Formula; Symmetry; Case; Method; Remark; Result; experiment
ScYN2; -; (11-20) film, about 8 Å thick; hybrid DFT (HSE06); -; electron affinity (EA) 1.56 eV; -
(11-20) trigonal ordered CdSe0.5Te0.5 surface; P3m1, #156; 11.0 Å thick layer; DFT (PBEsol); -; electron affinity (EA) 4.11 eV; -
monoclinic In2GaAs2Sb; Cm, #8; neutral V_{Ga}, 30-atom simulation cell; DFT (PBE); doubtful; "net spin magnetic moment per cell 0.252 Bohr magnetons; largest single-site spin moment (m_max) 0.044 Bohr magnetons"; -
lautite (CuAsS); -; -; DFT (r2SCAN); -; "lattice parameter a 11.34 Å; lattice parameter b 3.771 Å; c-axis lattice parameter 5.410 Å"; a = 11.356, b = 3.754, c = 5.453 Å (diffraction, on the paper's own axes)
magnesium silicon nitride (MgSiN2); -; thin (110)-oriented layer, ~10 Å thick, indexed on the ordered crystal's axes; HSE06@PBE; -; VBM depth below vacuum 6.25 eV; -
vacancy-ordered double perovskite caesium hexachloroplumbate(IV); -; -; DFT (PBE); -; calculated direct gap Eg,dir 1.406 eV; -
monoclinic ordered ZnGa0.5Al1.5O4; Cm, #8; neutral V_{O} (site 4 of 8), 28-atom cell, chemical potentials of the pure elements; DFT (r2SCAN); doubtful: it includes the strain energy of another functional's geometry; formation energy 3.53 eV; -
monoclinic molybdenum tetraphosphide (MoP4); C2/c, #15; (010) surface plane, 11.1 Å thick layer; DFT (PBE); doubtful: it includes the strain energy of another functional's geometry; E_surf 1.97 J/m²; -
4H-SnS2; P63mc; sheet, 1 layer; DFT (PBE); -; electron affinity (EA) 5.50 eV; SnS2 (P-3m1): electron affinity = 4.24 eV
(001) wolframite nickel(II) tungstate surface; -; 9.8 Å thick layer; hybrid DFT (HSE06); -; largest single-site spin moment (m_max) 1.721 Bohr magnetons; -
monoclinic Tl3AsSeS2; Cm, #8; -; DFT (r2SCAN); -; maximum zone-centre phonon frequency ω_max of the modelled cell 349.9 cm^-1; -
rhombohedral ordered In0.5Al0.5P0.5As0.5; R3m, #160; -; DFT (LDA); -; E_form -0.34 eV atom⁻¹; -
(11-20) O3-sodium cobalt oxide surface; R-3m, #166; 7.3 Å thick layer; PET-OMAD-S (machine-learned potential); -; E_surf 1.79 J/m²; -
monoclinic Cs2H4AsPO8; Pm, #6; -; r²SCAN+D3(BJ); doubtful: it includes the strain energy of another functional's geometry; E_form -1.73 eV atom⁻¹; -
trigonal ordered SnS0.5Se1.5; P3m1, #156; P_{S}, 1/4 substitution; PBEsol+D3(BJ); doubtful: it includes the strain energy of another functional's geometry; substitution energy E_sub 1.54 eV; -
manganese monophosphide (MnP); -; thin (100)-oriented layer, ≈8 Å thick, P → B substitution at the outermost P sites; DFT (PBEsol); -; net magnetization 0.82 Bohr magnetons per atom; -
(10-10) trigonal Sn3STe2 surface; P-3m1, #164; 15.0 Å thick layer; DFT (PBEsol); -; "mean nearest-neighbour distance 2.885 Å; slab thickness between the outermost nuclei 13.93 Å; minimum atomic pair distance r_min 2.674 Å"; -
tetragonal titanium diantimonide (TiSb2); I4/mcm, #140; Sn_{Sb}, 1/16 substitution; DFT (PBEsol); -; substitution energy E_sub 0.15 eV; -
CdI2-type magnesium dibromide; -; isolated sheet, 1 ML; hybrid DFT (HSE06); -; VBM depth below vacuum 8.18 eV; -
HfSe2; P-3m1; As substituting for Se, under -0.5% of biaxial strain in the (0001) plane, 1 in 18; PBE+D3(BJ); -; "lattice parameter a 3.697 Å; c-axis lattice parameter 6.035 Å; average of the 3 shortest interatomic distances from the doping site 2.638 Å; relative variation of the volume per atom -0.897 %"; -
orthorhombic BaLaAuSi3; Amm2, #38; Bi_{Si} (site 1 of 6), 1/12 substitution; PW91; doubtful: it includes the strain energy of another functional's geometry; substitution energy E_sub 0.17 eV; -
tetragonal ordered Sc0.5Al0.5N; P4/mmm, #123; -; PET-MAD-S 1.6 (machine-learned potential); -; bulk modulus 216 GPa; -
(0001) rhombohedral InCu3O2 surface; R-3m, #166; 9.8 Å thick layer; DFT (PBEsol); -; calculated E_gap 0.00 eV; -
rock-salt SrTe; Fm-3m; (110) surface, 11.7 Å film; HSE06@PBE; -; calculated direct gap Eg,dir 2.174 eV; bulk SrTe (Fm-3m): smallest direct gap = 3.6 eV (optical spectroscopy)